Calculated properties

- CoAl (Pmmn): EAM (force field) (remark: doubtful: it relaxed to a cell whose proportions differ from the given one's by over 8%) softest optical mode frequency at q = 0 (negative if unstable) 122.0 cm⁻¹
- HgSe4TeZn4 (Imm2, No. 44): PBEsol softest optical mode frequency at q = 0 (negative if unstable) 26.71 cm⁻¹
- Li2AgAl3Te6 (lithium silver aluminum telluride) (P31m, No. 157): r2SCAN formation energy -0.6 eV per atom
- AsCa3La3P2S3 (Cm, No. 8): HSE06 formation energy -2.0 eV per atom
- Ti3Fe intermetallic (Immm, No. 71): r2SCAN (remark: without LO-TO splitting) maximum zone-center phonon frequency (no LO-TO splitting) 288 cm⁻¹
- AlIn6GaN8 (P3m1): LDA (remark: doubtful: the gap is so narrow that the bands may be crossed or inverted) calculated energy band gap 0.1 eV
- SnSi5 (tin silicide) (Imm2, No. 44): AK13 calculated energy band gap 1.2 eV
- MnRu2Bi intermetallic (Fm-3m, No. 225), at the lattice parameters of MnRu2Sb: HISS density of states N(E) averaged over approximately EF ± 0.2 eV 0.244 states/eV per atom, spin polarization ratio near the Fermi energy 43.32 %, max. atomic spin moment ms 4.252 μ_B
- Ta4NbW intermetallic (C2/m, No. 12), +1.6% biaxial (010) strain at constant perpendicular cell length: optB86b-vdW density of states N(E) averaged over approximately EF ± 0.2 eV 1.215 states/eV per atom
- CoAgInSe3 (Cm): optB86b-vdW (remark: not the ground state; doubtful: it includes the strain energy of another functional's geometry) formation energy -0.2 eV per atom
- LiRhS2 (P-3m1): PBEsol elastic constant C13 41.23 GPa, elastic constant C33 86.14 GPa, elastic constant C44 32.32 GPa, Poisson's ratio (Hill) 0.270, longitudinal sound speed in the polycrystalline material 5.251 km s⁻¹, isotropic aggregate VS 2.950 km s⁻¹
- SrVZnF6 (strontium vanadium zinc fluoride) (P312, No. 149): MACE-MPA-0+D3(BJ) (machine-learned potential) average volume per atom 15 Å³ per atom
- AlB2-type chromium diboride, (11-20) in-plane biaxial strain of +0.75%: LDA density of states N(E) averaged over approximately EF ± 0.2 eV 0.854 states/eV per atom, mean magnitude of the group velocity on the Fermi surface 2.631 10⁵ m/s, spin polarization ratio near the Fermi energy 46.95 %, max. atomic spin moment ms 0.842 μ_B [measured: unstrained CrB2 (hexagonal C32 (AlB2-type), P6/mmm): ordered moment = 0.5 μB (single crystal, for Cr, neutron scattering)]
- F2Mn2OS2Sr2 (I4/mmm, No. 139): PBEsol elastic Debye temperature θD 381.1 K
- SnCu intermetallic (R-3m, No. 166): r2SCAN density of states N(E) averaged over approximately EF ± 0.2 eV 0.340 states/eV per atom, relative energy E_rel (reference: P63/mmc structure) 196.9 meV/atom
- Bi3Sb3WO12 (R3): MS0 formation energy -1.5 eV per atom
- Al2As3In3N2 (R3m, No. 160): r²SCAN+SOC (remark: doubtful: it includes the strain energy of another functional's geometry) formation energy -0.2 eV per atom
- TiTaSi4 (titanium tantalum silicide) (F222, No. 22): r²SCAN+SOC density of states N(E) averaged over approximately EF ± 0.2 eV 0.247 states/eV per atom
- Cs2SnHgBr6 (cesium tin mercury bromide) (R-3, No. 148), (0001) in-plane biaxial strain of +2.4%: HISS calculated minimum direct band gap 2.074 eV
- As4BeCdSi2 (I-4, No. 82), uniaxial strain ∥ [001]: -1.5%: TPSSh average volume per atom 21 Å³ per atom
- V2Ag intermetallic (Fmmm, No. 69): PBEsol Poisson's ratio (Hill) 0.367, longitudinal sound speed in the polycrystalline material 5.260 km s⁻¹, isotropic aggregate VS 2.408 km s⁻¹, elastic Debye temperature θD 333.3 K
- NiRu3Co4 intermetallic (C222, No. 21): r²SCAN+rVV10 formation energy 0.2 eV per atom
- As2Ga5Sb3 (R-3m, No. 166), at the lattice parameters of In5As2Sb3: r2SCAN (remark: doubtful: this method may have relaxed the cell to another structure than the given one; without LO-TO splitting) maximum zone-center phonon frequency (no LO-TO splitting) 195 cm⁻¹
- LaTaN2O (Pmc21): r²SCAN+rVV10 average electron effective mass 0.47 m₀